Computed values

Crystal  Space group  Case  Functional  Remark  Result  measured
Mg3ZnO4  Pmm2  -1.5% biaxial strain in the (001) plane  PET-OMat-S (machine-learned potential)  -  strain energy per atom 2.856 meV atom⁻¹; mean biaxial stress (tension positive) -2.695 GPa  -
AgMnO2  C2/m, monoclinic  -  r²SCAN  not the ground state  min. optical phonon freq. at Γ (imag. as negative) 79.89 1/cm  -
As  Cmce  -  rVV10  -  highest Gamma-point phonon wavenumber of the calculated cell 246.8 1/cm  -
anti-B-sesquioxide-type magnesium nitride  -  -  optPBE-vdW  -  calculated lowest direct bandgap 1.720 eV  Mg3N2 (Ia-3): band gap = 2.8 eV
Sr2MgAlIn2  Cm, monoclinic  -  GGA-PBEsol  -  electronic density of states near the Fermi level (within about 0.4 eV) 0.455 states/eV per atom; isotropic shear modulus μ (Hill approximation) 25.56 GPa; VRH-averaged elastic modulus E 62.81 GPa; highest Gamma-point phonon wavenumber of the calculated cell 238.2 1/cm; E_mix (ref. Sr2MgIn3 and Sr2MgAl3, both Cm) -5.582 meV atom⁻¹; ν (Hill average) 0.229  -
Sr2SnPbSi  Pm  -  r²SCAN  -  V/N 31.3 A^3/atom  -
TaRuP  F-43m, cubic  -  GGA-PBEsol  -  calculated bandgap 0.48 eV  -
CsYCdI6  P312, trigonal  -  r²SCAN  -  min. optical phonon freq. at Γ (imag. as negative) 26.70 1/cm; mean electronic dielectric constant ε∞ 3.323; n_avg (long-wavelength limit, mean over directions) 1.823; signed birefringence (nε − nω) -0.186  -
MoAl4  I4/m, tetragonal  -  r²SCAN  -  V/N 15.0 A^3/atom  -
Mg4AsPN6  Cm  -  PBEsol+D3  doubtful: it includes the strain energy of another functional's geometry  E_mix (ref. Mg2PN3 and Mg2AsN3, both Cmc21) 6.643 meV atom⁻¹  -
YZnGa  P63mc, hexagonal  -  r²SCAN  without LO-TO splitting  ω_max(Γ) 216 1/cm  -
Sn2Ge9Pb  P3m1  -  GFN1-xTB (tight binding)  without LO-TO splitting  ω_max(Γ) 273 1/cm  -
copper(III) fluoride (CuF3)  R-3c, rhombohedral  +1.2% biaxial strain in the (10-10) plane  GGA-PBEsol  -  min. optical phonon freq. at Γ (imag. as negative) 80.50 1/cm  -
magnesium germanium nitride (MgGeN2)  P3m1, trigonal  -  r²SCAN  -  K0 146 GPa  -
Zr3Ti2Ag  P4/mmm, tetragonal  -  MACE-MPA-0 (machine-learned potential)  -  V/N 20.3 A^3/atom  -
VMoNi10  P-1, triclinic  -  MACE-MPA-0 (machine-learned potential)  -  transverse elastic wave velocity in the polycrystal 3.194 km s⁻¹; θD from elastic constants 472.6 K  -
Rb2MgSiSe4  I-42m, tetragonal  -  MACE-MPA-0 (machine-learned potential)  -  elastic stiffness constant C11 29.89 GPa; elastic stiffness constant C12 11.64 GPa; elastic stiffness constant C13 7.50 GPa; elastic stiffness constant C33 66.92 GPa; elastic stiffness constant C44 -16.65 GPa  -
LaNiO4  P-1, triclinic  -2% uniaxial strain along [001]  PET-OMat-S (machine-learned potential)  without LO-TO splitting  ω_max(Γ) 819 1/cm  -
Mn2FeSi  P4/mmm  -  vdW-DF-cx  -  formation enthalpy -0.27 eV per atom  -
NbPd2  Immm  at 2 GPa  PET-OMat-S (machine-learned potential)  -  V/N 15.8 A^3/atom  -
SrZnInGa2  Imm2, orthorhombic  -  PET-OMAD-S (machine-learned potential)  -  V/N 21.6 A^3/atom  -
Cr4Mg  I4/m, tetragonal  -  MACE-MPA-0 (machine-learned potential)  -  min. optical phonon freq. at Γ (imag. as negative) 97.49 1/cm  -
Pt2CuZn  Pmmm  -  TM  -  electronic density of states near the Fermi level (within about 0.2 eV) 0.354 states/eV per atom; average electron speed at the Fermi level 7.068 10⁵ m/s  -
Ba3SrGe2Te8  Pm  -  PET-OMat-S (machine-learned potential)  without LO-TO splitting  ω_max(Γ) 227 1/cm  -